Simulation summary

rev-vdW-DF2 run on MoWS4 [P-6m2], +1.6% biaxial strain in the (0001) plane finished: atomic volume = 18.4 Å^3/atom
CHGNet 0.3.0 (machine-learned potential) run on antifluorite Mg2Sn [Fm-3m] finished: atomic volume = 26.4 Å^3/atom [experimental value: volume 25.73 Å³/atom (diffraction)]
DFT-r2SCAN run on HfGe2Si3N8 [C2], -3% biaxial strain in the (001) plane, other dimensions held (remark: doubtful) finished: harmonic average of the effective mass of holes over crystal directions = 1.429 m_0
DFT-PBEsol run on In2GaAlN4 [I-4], biaxially strained by +3% in the (001) plane, cell otherwise fixed (remark: doubtful) finished: static dielectric constant = 13.5
WC run on MgVPBr [Pmm2] (remark: doubtful: it includes the strain energy of another functional's geometry) finished: E_form = -0.33 eV per atom
PBE+D3 run on CuPt-ordered In2AsSb [R3m] finished: atomic volume = 32.5 Å^3/atom
DFT-PBEsol run on NiSi [F-43m] finished: mean density of states in a window of roughly ±0.2 eV centred on EF = 0.473 states/eV per atom, mean carrier speed at the Fermi energy = 8.577 10⁵ m/s, structural energy difference relative to the Pmmn form = 800.4 meV atom⁻¹
DFT-PBEsol run on CsLuC2O6 [C2/c], at 5 GPa finished: static dielectric constant = 7.9
GLLB-SC run on ZrGeO4 [I4_1/a], +1.5% uniaxial deformation along [001] finished: conduction-band effective mass = 0.85 m_0
DFT-PBEsol run on cubic perovskite LaAlO3 (remark: without LO-TO splitting) finished: highest Γ-point phonon frequency = 680 cm-1
DFT-PBEsol run on HfNb7N8 [P2/m] finished: atomic volume = 10.6 Å^3/atom
DFT-PBE run on Co2ZrSnH6 [Amm2], ferromagnetic (remark: doubtful) finished: max. atomic spin moment ms = 0.385 μ_B
DFT-r2SCAN run on InGa2AsSb2 [I-4m2], +1% uniaxial strain along [100] finished: atomic volume = 28.9 Å^3/atom
PET-OMAD-S (machine-learned potential) run on W2ReO9 [P-3m1] finished: elastic tensor component C44 = 212.7 GPa, Hill-averaged Poisson ratio = 0.277, longitudinal sound speed in the polycrystalline material = 7.530 km s⁻¹, transverse elastic wave velocity in the polycrystal = 4.181 km s⁻¹, Debye temperature ΘD from the average sound velocity = 581.1 K
PET-OMat-S (machine-learned potential) run on Ti2BSn [P6_3/mmc] finished: atomic volume = 16.2 Å^3/atom
DFT-r2SCAN run on ScCuTi2O6 [I-42m] (remark: doubtful) finished: harmonic average of the effective mass of holes over crystal directions = 4.575 m_0